DFT results

Formula & Symmetry & Case & Method & Remark & Result & lab value \\
\hline
PtTe & R-3m & ε = +3% along [1-100], all other strain components zero & LDA & - & near-Fermi-level density of states (DOS, window half-width ≈ 0.2 eV) 0.496 states/eV per atom; Fermi velocity averaged over the Fermi surface 7.544 10⁵ m/s; elastic strain energy 9.233 meV per atom; σ (uniaxial, tension positive) 4.235 GPa & - \\
Y4V16B3C & P-6m2 & - & PBE & - & unit-cell edge length a 5.442 angstrom; c-axis length 14.02 angstrom & - \\
Co & Fm-3m & opposite spins on successive (001) layers & PBEsol & - & near-Fermi-level density of states (DOS, window half-width ≈ 0.4 eV) 2.166 states/eV per atom; largest single-site spin moment (m_max) 0.000 μ_B & Co (cubic close-packed (fcc), nanocrystalline, Fm-3m): ordered moment = 1.8 μB (film, 21.6 nm, for Co, 300 K, SQUID magnetometry) \\
PbFeO3 & Pm-3m & - & PW91 & - & net spin moment 0.71 μB/atom & - \\
Ga3Te4 & Fd-3m & - & PBE+D3 & - & formation energy from the elements -0.18 eV/atom & - \\
zinc-blende GaN & - & under an applied pressure of 4 GPa & PBE+D3(BJ) & - & mean atomic volume 11.7 Å³/atom & GaN (P63mc) at ambient pressure: volume = 11.52 Å³/atom (diffraction) \\
SiSn & P63/mmc & - & PBE & doubtful: it includes the strain energy of another functional's geometry & energy per atom referenced to the Pmm2 structure 237.7 meV per atom & - \\
CdHgZnTe3 & P3m1 & -3.6% biaxial strain in the (0001) plane, other dimensions held & PET-MAD-S 1.6 (machine-learned potential) & - & lowest optical phonon frequency at Γ (imaginary shown as negative) 19.19 cm-1 & - \\
LiIn & Pm-3m & - & MACE-MPA-0 (machine-learned potential) & - & mean atomic volume 19.5 Å³/atom & LiIn (Fd-3m): volume = 19.53 Å³/atom (diffraction) \\
InAlNSb & P3m1 & - & AM05 & doubtful & Fermi velocity averaged over the Fermi surface 3.991 10⁵ m/s & - \\
TaP & P-62m & - & PBEsol & - & near-Fermi-level density of states (DOS, window half-width ≈ 0.2 eV) 0.350 states/eV per atom & - \\
K3TeF & Pm-3m & biaxially strained by -1.2% in the (001) plane & TASK & - & directional harmonic mean hole mass ⟨1/mh*⟩⁻¹ 0.952 mₑ & - \\
K2TeBrF6 & Fm-3m & - & r²SCAN & - & mean atomic volume 23.6 Å³/atom & - \\
Al2B4N5P & Cm & - & rev-vdW-DF2 & - & near-Fermi-level density of states (DOS, window half-width ≈ 0.4 eV) 0.092 states/eV per atom & - \\
PbFCl-type NdOCl & - & - & PBEsol & - & mean atomic volume 17.5 Å³/atom & volume = 18.25 Å³/atom (diffraction) \\
KCuWCl6 & F-43m & - & SevenNet-0 (machine-learned potential) & - & mean atomic volume 26.5 Å³/atom & - \\
TiMoCoAu & P4mm & biaxially strained by -0.8% in the (001) plane & PBE & - & mean atomic volume 14.9 Å³/atom & - \\
HfTa2NbC4 & P2/m & +4.5% [010]/[001] shear strain & r²SCAN & doubtful: a label or description may not fit the structure that was computed & near-Fermi-level density of states (DOS, window half-width ≈ 0.2 eV) 0.300 states/eV per atom; elastic strain energy 16.01 meV per atom; shear stress 9.903 GPa & - \\
BiNbTe4 & Pmn21 & - & LDA & doubtful: it includes the strain energy of another functional's geometry & formation energy from the elements -0.20 eV/atom & - \\
CsRbI2 & P4/mmm & - & SevenNet-l3i5+D3(BJ) (machine-learned potential) & - & formation energy from the elements -1.77 eV/atom & - \\
WMoO6 & Pmm2 & ε = +1.5% along [001], all other strain components zero & HSE06@PBE & - & calculated smallest direct gap 2.303 eV & - \\
BaSrHf2O6 & Pmm2 & biaxially strained by +3% in the (100) plane & r²SCAN & - & mean atomic volume 14.9 Å³/atom & - \\
L10 PtPd & P4/mmm & -1.5% biaxial strain in the (001) plane & rVV10 & without LO-TO splitting & top zone-centre optical mode 194 cm-1 & - \\
PbFCl-type BaFCl & - & - & HSE06@PBE & - & calculated energy band gap 6.87 eV & - \\